Simulation summary

Cu$_2$MgO$_4$Zn (No. 25) (Pmm2 configuration, 67% heteroatomic pairs) was studied in HSE, where its calculated band gap equals 0.00 eV.

Within vdW-DF-C09, Cs2RbTl3I6 (C2/m) is found to have a mean electron effective mass of 0.42 m_e.

Within r2SCAN+D3(BJ), anatase (O$_2$Ti) is found to have a calculated band gap of 2.52 eV. Experimentally, O2Ti (I41/amd) has a band gap of 3.2 eV (anatase).

Rb3ReO4 (Imm2) (on the lattice of Cs3ReO4) was studied in GGA-PBEsol (remark: doubtful), where its mean electron effective mass equals 2.04 m_e.

Within GGA-PBEsol, BaBiFSe$_2$ (No. 129) (+1.5% axial strain in the [110] direction) is found to have a calculated band gap of 0.53 eV.

Within revTPSS, TaRhCo2 (P4/mmm) (-2% biaxial strain in the (100) plane) is found to have a density of states within about 0.2 eV of the Fermi level of 0.755 states/eV per atom and a mean Fermi velocity of 3.241 10⁵ m/s.

Within optPBE-vdW, BiSbO4 (Cmmm) is found to have a volume of 14.8 Å³/atom. When BiSbO4 (C2/c) is measured, the volume is 12.86 Å³/atom (293 K, diffraction).

KNbO3 (P4mm) (+2% biaxial strain in the (110) plane, other dimensions held) was studied in r²SCAN (remark: doubtful), where its mean electron effective mass equals 0.45 m_e.